Calculated properties

formula & space group & case & functional & remark & result & measured \\
\hline
intermetallic FeCoPdNi & Pm, No. 6 & - & PBEsol & - & magnetic moment 1.3 Bohr magnetons per atom & Fe0.25Co0.25Ni0.25Pd0.25 (alloy, Fm-3m): saturation moment per atom 1.458 μB (50 K, isothermal magnetization curve) \\
alpha-quartz SiO$_{2}$ & P3$_{1}$21, No. 152 & - & Tersoff (force field) & - & volume per atom 14 Å3/atom & volume 12.56 Å³/atom (diffraction) \\
BiSbSeTe$_{2}$ & C2/m, No. 12 & isolated sheet, 1-layer slab & LDA & doubtful: it includes the strain energy of another functional's geometry & E$_{f}$ -0.2 eV atom⁻¹ & - \\
iron arsenide Fe$_{2}$As & P4/nmm, No. 129 & (100) facet, 3.6 Å thick & WC & - & mean density of states in a window of roughly ±0.2 eV centred on E$_{F}$ 0.810 states/eV per atom; near-E$_{F}$ spin polarization -46.07 %; largest single-site spin moment (m$_{max}$) 2.205 Bohr magnetons & - \\
Fe (001) & Fd$\bar{3}$m, No. 227 & 4.4 Å thick & PBE & - & γ$_{surf}$ 2.6 J/m2 & Fe (Im-3m): mean surface energy 1.95 J/m² \\
GaAl2N3 & P3m1 & Si substituting for Al (site 2 of 2), 1 in 8 & MACE-MPA-0 (machine-learned potential) & - & energy of substitution 1.1 eV & - \\
Fe2AsCl & P4mm & sheet, 1 layer & PBE+D3(BJ) & - & mean density of states in a window of roughly ±0.2 eV centred on E$_{F}$ 0.410 states/eV per atom; near-E$_{F}$ spin polarization 43.35 %; largest single-site spin moment (m$_{max}$) 2.344 Bohr magnetons & - \\
L10 CoPt & P4/mmm & (101) surface, 10.9 Å film & WC & - & mean density of states in a window of roughly ±0.2 eV centred on E$_{F}$ 1.207 states/eV per atom; near-E$_{F}$ spin polarization -65.82 %; largest single-site spin moment (m$_{max}$) 1.988 Bohr magnetons & - \\
zirconium platinum silicide ZrPtSi$_{2}$ & Pmn2$_{1}$, No. 31 & (010) facet, 11.5 Å thick & PBEsol & - & work function Φ 3.7 eV & - \\
intermetallic NbCu (10$\bar{1}$0) & P6$_{3}$/mmc, No. 194 & 3.4 Å thick & PBE & - & work function Φ 2.6 eV & - \\
KLi$_{2}$PS$_{4}$ (100) & I$\bar{4}$2m, No. 121 & 9.8 Å thick & PBEsol & - & ionization energy 5.6 eV & - \\
Ga3P2As & P3m1 & - & PBE & - & a 3.948 Å; unit-cell parameter c 9.673 Å; mass density 4.400 g/cm3; average nearest-neighbor distance 2.398 Å; minimum interatomic distance 2.382 Å & - \\
gallium sulfide GaS & P6$_{3}$mc, No. 186 & isolated sheet, 2-layer slab & RPBE+D3 & doubtful & harmonic average of the effective mass of holes over crystal directions 4.729 mₑ & - \\
MnP-type NiGe & - & - & LDA & - & volume per atom 13 Å3/atom & volume 13.40 Å³/atom (diffraction) \\
body-centered tetragonal In (001) & - & 4.6 Å thick & PW91 & doubtful: it includes the strain energy of another functional's geometry & γ$_{surf}$ 0.4 J/m2 & In (I4/mmm): mean surface energy 0.63 J/m² (generally measured just below melting point) \\
intermetallic LuAl$_{3}$ & P6$_{3}$/mmc, No. 194 & Pb$_\text{Al}$, sublattice concentration 1/18 & rev-vdW-DF2 & doubtful: it includes the strain energy of another functional's geometry & energy of substitution 1.3 eV & - \\
ordered Sn$_{0.5}$Ge$_{0.125}$Si$_{0.375}$ & Pm, No. 6 & Sb$_\text{Sn}$ (next to 1 Ge and 3 Si), 6.25% Sb doping & PBE & doubtful & mean density of states in a window of roughly ±0.4 eV centred on E$_{F}$ 0.169 states/eV per atom & - \\
ordered Si$_{0.5}$Sn$_{0.5}$ (10$\bar{1}$0) & P6$_{3}$mc, No. 186 & film thickness: 11.0 Å, termination: H & PBEsol & - & ionization energy 4.4 eV & - \\
ordered Sc$_{0.5}$In$_{0.5}$N & P4/mmm, No. 123 & Va$_\text{Sc}$ (q = 0), 32-atom simulation cell, with respect to the elemental phases & SevenNet-l3i5+D3(BJ) (machine-learned potential) & - & defect formation energy 7.3 eV & - \\
intermetallic AuCuSn$_{2}$ & P$\bar{6}$m2, No. 187 & - & PBEsol & - & bulk elastic modulus 92 GPa & - \\
intermetallic InBi & - & (100) slab, thickness ≈ 10 Å & LDA & - & mean density of states in a window of roughly ±0.2 eV centred on E$_{F}$ 0.404 states/eV per atom & - \\
ordered Mg$_{0.75}$Zn$_{0.25}$Se & R$\bar{3}$m, No. 166 & - & PBEsol & - & harmonic average of the effective mass of holes over crystal directions 0.552 mₑ; G$_{VRH}$ 41.06 GPa; Hill Young's modulus E$_{H}$ 102.8 GPa; elastic modulus C$_{11}$ 124.2 GPa; elastic modulus C$_{12}$ 43.50 GPa & - \\
In$_{3}$GaN$_{2}$As$_{2}$ & Pm, No. 6 & - & PBE & - & mass density 6.069 g/cm3; average nearest-neighbor distance 2.249 Å; a 6.134 Å; lattice constant b 3.731 Å; unit-cell parameter c 7.081 Å; angle between the a and c axes of the conventional cell 91.62 deg & - \\
Au & Fm-3m & neutral Au interstitial, 27-atom cell & PBE+D3(BJ) & - & mean density of states in a window of roughly ±0.4 eV centred on E$_{F}$ 0.296 states/eV per atom & - \\